{"formula": "Hf2TaV3C4", "sg": "No. 5", "xc": "PET-MAD-S 1.6 (machine-learned potential)", "K_0 [GPa]": 193}
{"formula": "HfZrTiN3", "sg": "No. 164", "xc": "HSE06", "calculated bandgap energy [eV]": 0.0}
{"formula": "hexagonal-diamond germanium", "case": "applied [0001]–[11-20] shear of +4.5%", "xc": "r²SCAN", "E_strain [meV per atom]": 6.421, "shearing stress [GPa]": 1.985}
{"formula": "Sc3Ni2Zn", "sg": "No. 123", "case": "(100)-plane biaxial strain: +2.4%, cell clamped out of plane", "xc": "PBEsol", "softest optical mode frequency at q = 0 (negative if unstable) [cm-1]": 87.73}
{"formula": "Sc3GaAlN5", "sg": "No. 107", "case": "at the lattice parameters of Sc3InAlN5", "xc": "LDA", "calculated bandgap energy [eV]": 0.4}
{"formula": "Ca2Pd3Sb", "sg": "No. 166", "xc": "MACE-MPA-0 (machine-learned potential)", "remark": "without LO-TO splitting", "highest Γ-point phonon frequency [cm-1]": 202}
{"formula": "Al5N3O3", "sg": "Pmm2", "xc": "PBEsol", "ΔH_f [eV per atom]": -2.1}
{"formula": "YCuTe2", "sg": "P2/m", "xc": "GW (G0W0@r2SCAN)", "calculated bandgap energy [eV]": 0.7, "measured": "YCuTe2 (low-temperature trigonal, P-3m1): band gap = 0.6 eV (ceramic)"}
{"formula": "Ca2LaNi", "sg": "No. 99", "xc": "HISS", "calculated bandgap energy [eV]": 0.0}
{"formula": "AuGaI4", "sg": "I-4", "case": "on the lattice of AgGaI4", "xc": "SOGGA", "calculated lowest direct band-gap energy E_dir [eV]": 1.835}
{"formula": "AgSbO3 (silver antimonate)", "sg": "No. 12", "xc": "evGW0@r2SCAN", "calculated lowest direct band-gap energy E_dir [eV]": 1.967, "measured": "AgSbO3 (Fd-3m): band gap = 2.3 eV (powder, spectroscopic ellipsometry)"}
{"formula": "Nb2Sn", "sg": "Cmmm", "xc": "PBEsol", "ΔH_f [eV per atom]": -0.1}
{"formula": "La2YSc", "sg": "No. 47", "xc": "HSE06", "remark": "doubtful: it includes the strain energy of another functional's geometry", "ΔH_f [eV per atom]": 0.0}
{"formula": "GaAl4N5", "sg": "No. 44", "xc": "PET-MAD-S 1.6 (machine-learned potential)", "ΔH_f [eV per atom]": -1.4}
{"formula": "InCl", "sg": "Cmcm", "case": "-0.75% biaxial strain in the (001) plane", "xc": "r²SCAN", "softest optical mode frequency at q = 0 (negative if unstable) [cm-1]": 22.07, "relative permittivity ε_r (electronic contribution, averaged over directions)": 5.948, "zero-frequency electronic refractive index (directional average)": 2.439}
{"formula": "InGa4Sb2As3", "sg": "No. 160", "xc": "HSE06", "remark": "doubtful: it includes the strain energy of another functional's geometry", "ΔH_f [eV per atom]": -0.3}